{"compound": "ordered Hf0.5Ti0.5O2", "space_group": "P2_1/m, #11", "system": "(0 1 0) surface, 3.8 Å thick film", "method": "GGA-PBEsol", "surface energy [J/m2]": 0.50}
{"compound": "TaMo", "space_group": "Cmmm, #65", "system": "(0 1 0) surface, 11.6 Å thick film", "method": "GGA-PBE", "mean distance to the nearest neighbour [Å]": 2.746, "distance between the film's outermost nuclei [Å]": 9.315, "shortest distance between two atoms [Å]": 2.717}
{"compound": "wurtzite CdS", "method": "r²SCANh", "theoretical widest gap near the Fermi level [eV]": 2.332, "theoretical gap between filled and empty levels [eV]": 2.332, "measured": "band gap = 2.42 eV"}
{"compound": "ordered Sn0.25Ge0.125Si0.625", "space_group": "R3m, #160", "system": "P_Si center (site 5 of 5), 1-in-20 replacement", "method": "LDA", "theoretical gap between filled and empty levels [eV]": 0.000}